r2SCAN meta-GGA predicts that tetragonal Rh3Sn intermetallic in I4/mmm ((100)-plane biaxial strain: -1%) has a cell length c of 7.517 Å, a theoretical density of 11.85 g/cm^3, a mean nearest-neighbour (NN) spacing of 2.724 Å, a shortest Sn–neighbor distance in the first coordination shell of 2.723 Å, a longest center-to-vertex distance in the Sn coordination polyhedron of 2.823 Å and a lattice strain Δd/d0 of the (100) planes of 1.133 %.
r2SCAN meta-GGA predicts that tetragonal Ba3Hf2O7 (barium hafnium oxide) in I4/mmm ((100)-plane biaxial strain: -0.75%) has a cell length c of 21.65 Å, a theoretical density of 7.785 g/cm^3, a mean nearest-neighbour (NN) spacing of 2.241 Å, a shortest Ba–neighbor distance in the first coordination shell of 2.619 Å, a longest center-to-vertex distance in the Ba coordination polyhedron of 2.950 Å and a lattice strain Δd/d0 of the (100) planes of 0.394 %.
r2SCAN meta-GGA gives tetragonal Cs2MgH4 (cesium magnesium hydride) in I4/mmm ((100)-plane biaxial strain: +2.4%) a cell length c of 15.20 Å, a theoretical density of 3.446 g/cm^3, a mean nearest-neighbour (NN) spacing of 2.322 Å, a shortest Mg–neighbor distance in the first coordination shell of 1.948 Å, a longest center-to-vertex distance in the Mg coordination polyhedron of 2.198 Å and a lattice strain Δd/d0 of the (100) planes of -1.180 %. As measured, unstrained Cs2MgH4 (I4/mmm) has a = 4.326, c = 14.76 Å (X-ray and neutron powder diffraction at ambient conditions).
r2SCAN meta-GGA gives NiAs-type SnCu ((10-10)-plane biaxial strain: -1.2%) a cell length c of 4.953 Å, a theoretical density of 8.234 g/cm^3, a mean nearest-neighbour (NN) spacing of 2.584 Å, a shortest Sn–neighbor distance in the first coordination shell of 2.691 Å, a longest center-to-vertex distance in the Sn coordination polyhedron of 2.694 Å and a lattice strain Δd/d0 of the (10-10) planes of 1.291 %. Measurements on unstrained SnCu (P63/mmc) find a = 4.19, c = 5.086 Å (diffraction).
r2SCAN meta-GGA gives tetragonal Ag2CuAsTe4 in I-4 ((110)-plane biaxial strain: +1%) a cell length c of 12.01 Å, a theoretical density of 5.979 g/cm^3, a mean nearest-neighbour (NN) spacing of 2.622 Å, a shortest As–neighbor distance in the first coordination shell of 2.662 Å, a longest center-to-vertex distance in the As coordination polyhedron of 2.671 Å and a lattice strain Δd/d0 of the (110) planes of -0.953 %.
r2SCAN meta-GGA gives tetragonal PtNi4 intermetallic in I4/m (-3% [110] uniaxial strain) a cell length c of 3.654 Å, a theoretical density of 12.41 g/cm^3, a mean nearest-neighbour (NN) spacing of 2.451 Å, a shortest Pt–neighbor distance in the first coordination shell of 2.508 Å, a longest center-to-vertex distance in the Pt coordination polyhedron of 2.575 Å and an average transverse strain of 1.083 %.
r²SCAN+rVV10 predicts that trigonal GeBi4STe6 in P-3m1 (remark: doubtful: two programs disagree under rVV10) has a cell length c of 24.07 Å.
r2SCAN meta-GGA gives tetragonal ScZrRuCo intermetallic in P4mm ((100)-plane biaxial strain: +1.2%) a cell length c of 6.384 Å, a theoretical density of 7.463 g/cm^3, a mean nearest-neighbour (NN) spacing of 2.760 Å, a shortest Co–neighbor distance in the first coordination shell of 2.737 Å, a longest center-to-vertex distance in the Co coordination polyhedron of 3.266 Å and a lattice strain Δd/d0 of the (100) planes of -0.669 %.
r2SCAN meta-GGA predicts that tetragonal Ta2NbRu intermetallic in P4/mmm ((100)-plane biaxial strain: -2.25%) has a cell length c of 3.137 Å, a theoretical density of 14.17 g/cm^3, a mean nearest-neighbour (NN) spacing of 2.723 Å, a shortest Ru–neighbor distance in the first coordination shell of 2.723 Å, a longest center-to-vertex distance in the Ru coordination polyhedron of 2.811 Å and a lattice strain Δd/d0 of the (100) planes of 2.391 %.
HSE06 hybrid DFT gives rhombohedral Be5STe4 in R3m ((10-10)-plane biaxial strain: +1%) a cell length c of 47.91 Å, a theoretical density of 4.648 g/cm^3, a mean nearest-neighbour (NN) spacing of 2.333 Å, a shortest Te–neighbor distance in the first coordination shell of 2.402 Å, a longest center-to-vertex distance in the Te coordination polyhedron of 2.457 Å and a lattice strain Δd/d0 of the (10-10) planes of -0.507 %.
r2SCAN meta-GGA predicts that rhombohedral InNiF6 (indium nickel fluoride) in R-3 (-1.5% [0001] uniaxial strain) has a cell length c of 13.53 Å, a theoretical density of 4.669 g/cm^3, a mean nearest-neighbour (NN) spacing of 1.918 Å, a shortest In–neighbor distance in the first coordination shell of 2.081 Å, a longest center-to-vertex distance in the In coordination polyhedron of 2.081 Å and an average transverse strain of 0.810 %.
r²SCAN+D3(BJ) gives 4Hb-tantalum disulfide ((11-20)-plane biaxial strain: -1.5%) a cell length c of 23.41 Å, a theoretical density of 7.262 g/cm^3, a mean nearest-neighbour (NN) spacing of 2.451 Å, a shortest S–neighbor distance in the first coordination shell of 2.449 Å, a longest center-to-vertex distance in the S coordination polyhedron of 2.468 Å and a lattice strain Δd/d0 of the (11-20) planes of 0.542 %. As measured, unstrained TaS2 (4Hb, P63/mmc) has a = 3.332, c = 23.62 Å. As measured, unstrained TaS2 (hexagonal, P63/mmc) has a density of 6.86 g/cm³.